Computed values

According to DFT-r2SCAN, Sr3Ta2O8 (space group R-3m, no. 166) has a lowest optical-branch frequency at the BZ center (negative for an imaginary mode) of -101.9 cm⁻¹, a one-third of the trace of the high-frequency dielectric tensor of 3.334, an isotropically averaged refractive index n(λ → ∞) of 1.826 and a birefringence Δn (ne − no) of 0.033.

When unstrained SiO2 (P42/mnm) is measured, the thermal conductivity is 80 W/(m K) (single crystal, 295 K, time-domain thermoreflectance). According to DFT-PBEsol, rutile-type SiO2 (-1% strain applied along the [100] axis) has a lowest optical-branch frequency at the BZ center (negative for an imaginary mode) of 217.0 cm⁻¹, a directionally averaged lattice thermal conductivity κL at room temperature of 85.44 W/m-K, a lattice thermal conductivity κ⊥ (normal to c) at room temperature of 67.48 W/m-K, a c-axis lattice thermal conductivity at room temperature of 121.4 W/m-K and an average κL at room temperature (isotopically pure) of 87.38 W/m-K.

At the DFT-HSE06 level, Hf2Ge (space group I4/mcm, no. 140) (-1% strain applied along the [110] axis) shows a lowest optical-branch frequency at the BZ center (negative for an imaginary mode) of 81.30 cm⁻¹.

At the DFT-HSE06 level, TiTaCu (space group P4/nmm, no. 129) (at 6 gigapascals) shows a lowest optical-branch frequency at the BZ center (negative for an imaginary mode) of 107.7 cm⁻¹.

At the DFT-r2SCAN level, C49 ZrSi2 shows a lowest optical-branch frequency at the BZ center (negative for an imaginary mode) of 154.7 cm⁻¹.

According to DFT-r2SCAN, YB (space group R-3m, no. 166) has a lowest optical-branch frequency at the BZ center (negative for an imaginary mode) of 133.8 cm⁻¹.

According to PET-OMat-S (machine-learned potential), CsCl-type RhAl ((111)-plane biaxial strain: +2%, cell clamped out of plane) has a lowest optical-branch frequency at the BZ center (negative for an imaginary mode) of 237.8 cm⁻¹.

At the PET-OMat-S (machine-learned potential) level, Sm2ZnAl (space group P4/mmm, no. 123) shows a lowest optical-branch frequency at the BZ center (negative for an imaginary mode) of 80.12 cm⁻¹.

At the DFT-PBEsol level, MgGe4O9 (space group C2) shows a lowest optical-branch frequency at the BZ center (negative for an imaginary mode) of -59.83 cm⁻¹, a one-third of the trace of the high-frequency dielectric tensor of 3.635 and an isotropically averaged refractive index n(λ → ∞) of 1.907.

According to DFT-PBEsol, Mg2Cu3Sb (space group R-3m) has a lowest optical-branch frequency at the BZ center (negative for an imaginary mode) of 55.06 cm⁻¹.

According to DFT-r2SCAN, Cd2Au3Si (space group R-3m, no. 166) (in the Cd2Ni3Si lattice) has a lowest optical-branch frequency at the BZ center (negative for an imaginary mode) of -82.92 cm⁻¹.

According to DFT-r2SCAN, In2Al4P3As3 (space group P3m1) (on the lattice of Ga2Al4P3As3) has a lowest optical-branch frequency at the BZ center (negative for an imaginary mode) of 35.94 cm⁻¹, a one-third of the trace of the high-frequency dielectric tensor of 8.215, an isotropically averaged refractive index n(λ → ∞) of 2.866 and a birefringence Δn (ne − no) of 0.100.

At the SevenNet-0 (machine-learned potential) level, CaNi3 (space group R-3m, no. 166) shows a lowest optical-branch frequency at the BZ center (negative for an imaginary mode) of 106.3 cm⁻¹.

At the DFT-PBEsol level, CsRbK2ZnSb2 (space group R3m, no. 160) shows a lowest optical-branch frequency at the BZ center (negative for an imaginary mode) of 20.85 cm⁻¹.

At the DFT-PBEsol level, ScGa3O6 (space group P-6m2, no. 187) shows a lowest optical-branch frequency at the BZ center (negative for an imaginary mode) of 83.94 cm⁻¹, a one-third of the trace of the high-frequency dielectric tensor of 4.611, an isotropically averaged refractive index n(λ → ∞) of 2.147 and a birefringence Δn (ne − no) of -0.052.

According to DFT-r2SCAN, IrPt2 (space group Immm, no. 71) has a lowest optical-branch frequency at the BZ center (negative for an imaginary mode) of 104.2 cm⁻¹.